hexagonal Be₃TaN₃ (space group P6̄m2) was studied in DFT (r2SCAN), where its density equals 7.50 g/cm³, its energy above competing phases equals 35 meV/atom and its cohesive energy equals 6.02 eV/atom.
Within DFT (r2SCAN), the (211) surface of MgAl2SnN4 (space group P-421c) (remark: may be polar) is found to have a surface energy of 2.53 J/m².
Within hybrid DFT (HSE06), rhombohedral LuYSc₂O₆ (space group R3̄) is found to have a calculated least direct gap of 6.37 eV.
triclinic Mn₃Nb₈O₁₆ (space group P1̄) was studied in DFT (r2SCAN), where its formation energy equals -2.46 eV per atom.
Rb3MnRh2Hf4O14 (space group P-1) was studied in DFT (r2SCAN), where its formation energy equals -2.59 eV per atom.
Within r2SCAN+D4, Nb2Sb3S4 (space group P21/m) is found to have a bulk modulus of 51 GPa.
Measurements on CuSiO3 (R-3) find a volume of 15.50 Å³/atom (diffraction). Within r2SCAN+U+rVV10, CuSiO3 (space group P-1) is found to have a volume of 11.0 Å³ per atom.
tetragonal Zn₄OTe₂S (space group I4̄) was studied in HSE06+D3, where its magnetic moment equals 0.00 μB per atom.
Within r2SCANh, orthorhombic NdSmO₂Br₂ (space group Pmma) (remark: 4f moments left out) is found to have a magnetic moment of 0.00 μB per atom.
Within DFT (r2SCAN), monoclinic AuGeTeO₆ (space group C2) is found to have a volume of 12.3 Å³ per atom.
Within DFT (r2SCAN), tetragonal Mg₆Zn₅Ga₂Sb₂O₁₈F₂ (space group I4̄) is found to have a magnetic moment of 0.00 μB per atom.
Within band alignment (HSE06, as a correction to r2SCAN), the (010) surface of YAlO3 (space group Pbcm) (against: GaAs) (remark: about 0.7 eV less on a face of like energy) is found to have a barrier for holes from GaAs by HSE06 of 2.58 eV and a limiting barrier from GaAs by HSE06 at the most stable face of 2.58 eV.
Within DFT (r2SCAN), monoclinic CaY(BO₃)(CO₃) (space group P2/c) is found to have a magnetic moment of 0.00 μB per atom.
hexagonal ThCoAlH₂ (space group P6₃/mmc) was studied in DFT (r2SCAN), where its formation energy equals -0.44 eV per atom.
Within an estimate of Ce³⁺'s light (PBEsol ΔSCF and a learned potential's force constants), orthorhombic NaLiCa₂Lu₂Si₂O₈F₄ (space group Fdd2) is found to have an estimated Stokes shift of Ce³⁺ of 0.31 eV and an estimated width of each of Ce³⁺'s two emission bands at 300 K of 227 meV.
Within DFT (r2SCAN), tetragonal CsPd₂Pt₄Si₄ (space group I4/mmm) is found to have a volume of 19.4 Å³ per atom.